r2SCAN+D3(BJ) predicts that V substituting for Cd (next to 3 S and 1 Te) in MgCd2STe2 in P3m1 (1 in 8) has a net magnetic moment of the simulation cell (spin only) of 3 Bohr magnetons and a largest local magnetic moment (spin contribution) of 2.458 Bohr magnetons.
r2SCAN+rVV10 gives the Te<sub>P</sub> defect in tantalum monophosphide (TaP) in I4<sub>1</sub>md (1 in 18) a substitution energy of 2.85 eV.
MACE-MPA-0 (machine-learned potential) predicts that the V<sub>Pt</sub><sup>0</sup> defect (5-fold site) in Ga<sub>4</sub>AuPt<sub>3</sub>Ba<sub>2</sub> in P-4m2 (30-atom cell, from the pure elements) has a formation energy of 2.06 eV.
r2SCAN+D3(BJ) gives a (11-20)-oriented surface of ZnRhSr<sub>2</sub> in R3m (8.6 Å film) (remark: doubtful) a density of states N(E) averaged over approximately E<sub>F</sub> ± 0.2 eV of 0.594 states/eV per atom.
DFT-r2SCAN predicts that RhOsBa<sub>2</sub>O<sub>6</sub> in R-3 has a heat of formation of -1.95 eV/atom.
DFT-r2SCAN gives Sr5MgZn2 in Fmmm a cell length a of 12.35 Å, a b lattice parameter of 12.35 Å and a c of 16.21 Å.
DFT-r2SCAN predicts that Pb substituting for Ga in URhGa in P-62m (16.7% Pb) has a density of states N(E) averaged over approximately E<sub>F</sub> ± 0.4 eV of 0.989 states/eV per atom, a spin polarisation near the Fermi level of 41.39 %, a net magnetic moment of the simulation cell (spin only) of 12.74 Bohr magnetons and a largest local magnetic moment (spin contribution) of 2.112 Bohr magnetons.
DFT-PBEsol gives TaTiC in P3m1 a volume per atom of 13.1 Å3/atom.
DFT-PBEsol gives the (110) surface of NiTaO4 in I41md (7.0 Å film) a valence band maximum below the vacuum level of 7.01 eV.
DFT-PBEsol gives Sn<sub>2</sub>Nb in I4/mmm a volume per atom of 20.3 Å3/atom. Experiment gives Sn2Nb (Fddd) a volume of 22.12 Å³/atom (diffraction).
DFT-PBEsol gives VTiSi<sub>4</sub> in C2/m a volume per atom of 13.3 Å3/atom.
DFT-HSE06 gives the (001) surface of CdTe in Pnma (15.3 Å film) a calculated E<sub>gap</sub> of 1.91 eV. Experiment gives bulk CdTe (F-43m) a band gap of 1.49 eV (300 K).
LDA (VWN) gives the Ni<sub>Ti</sub> defect in spinel Ti<sub>2</sub>MgO<sub>4</sub> (25% Ni) a density of states N(E) averaged over approximately E<sub>F</sub> ± 0.4 eV of 0.532 states/eV per atom, a spin polarisation near the Fermi level of -25.08 %, a net magnetic moment of the simulation cell (spin only) of 1.538 Bohr magnetons and a largest local magnetic moment (spin contribution) of 1.330 Bohr magnetons.
AM05 predicts that the Si<sub>Sb</sub> defect (7-fold site) in BaSbH in P1 (1 in 12) (remark: doubtful) has a net magnetic moment of the simulation cell (spin only) of 0.467 Bohr magnetons and a largest local magnetic moment (spin contribution) of 0.184 Bohr magnetons.
DFT-r2SCAN predicts that the (001) surface of Pd5Ag2 in C2/c (10.7 Å film) has a mean nearest-neighbour distance of 2.724 Å, a distance between the top and bottom atomic planes of the slab of 9.971 Å and a shortest interatomic distance d<sub>min</sub> of 2.636 Å.
DFT-r2SCAN gives a (11-20)-oriented surface of BiSnAuPd in P3m1 (8.6 Å film) a vacuum work function of 4.46 eV.
DFT-HSE06 predicts that the Vac<sub>Mn</sub><sup>0</sup> defect in InMnV<sub>6</sub> in Pm-3 (32-atom cell, from the pure elements) (remark: doubtful: it includes the strain energy of another functional's geometry) has a formation energy of 1.14 eV.
SOGGA predicts that the Au<sub>Sn</sub><sup>0</sup> defect in Sn<sub>2</sub>In<sub>4</sub>Au<sub>3</sub> in P-3m1 (36-atom cell) has a density of states N(E) averaged over approximately E<sub>F</sub> ± 0.4 eV of 0.368 states/eV per atom.
DFT-r2SCAN gives a (11-20)-oriented surface of NiPt<sub>2</sub>Ti<sub>3</sub>Ge<sub>3</sub> in P3m1 (8.2 Å film) an E<sub>vac</sub> − E<sub>CBM</sub> of 4.16 eV.
DFT-r2SCAN predicts that the Se<sub>Bi</sub> defect in tristrontium dibismuthide (Sr<sub>3</sub>Bi<sub>2</sub>) in R-3c (1 in 12) (remark: doubtful: the moment doesn't fit the electron count, so bands are partly filled on this k-mesh) has a net magnetic moment of the simulation cell (spin only) of 0.778 Bohr magnetons and a largest local magnetic moment (spin contribution) of 0.030 Bohr magnetons.
DFT-PBEsol gives a (100)-oriented surface of Co<sub>2</sub>RhIr in I-4m2 (7.2 Å film) a vacuum work function of 5.13 eV.
DFT-PBEsol gives a (100)-oriented surface of Ga<sub>2</sub>BaGe<sub>2</sub> in I4/mmm (4.5 Å film) a surface energy γ of 0.66 J/m^2.
DFT (LDA) predicts that the N<sub>i</sub><sup>0</sup> defect in ZrHf<sub>4</sub>C<sub>4</sub>N in R3m (40-atom cell) has a density of states N(E) averaged over approximately E<sub>F</sub> ± 0.4 eV of 0.156 states/eV per atom.
PET-OMat-S (machine-learned potential) predicts that SnCo<sub>2</sub>Hf<sub>4</sub>Sb in P-1 has a Hill-averaged shear modulus G<sub>H</sub> of 45.97 GPa, a polycrystalline Young's modulus (Hill) of 121.6 GPa, a Γ-point frequency of the computational cell's topmost phonon branch of 240.5 cm^-1, an energy of mixing ΔE<sub>mix</sub> (reference states: Hf<sub>2</sub>CoSn and Hf<sub>2</sub>CoSb, both in space group P21/m) of 2.815 meV per atom, a Poisson's ratio (Voigt–Reuss–Hill average) of 0.322 and a longitudinal sound velocity v<sub>l</sub> (polycrystalline) of 3.927 km s⁻¹.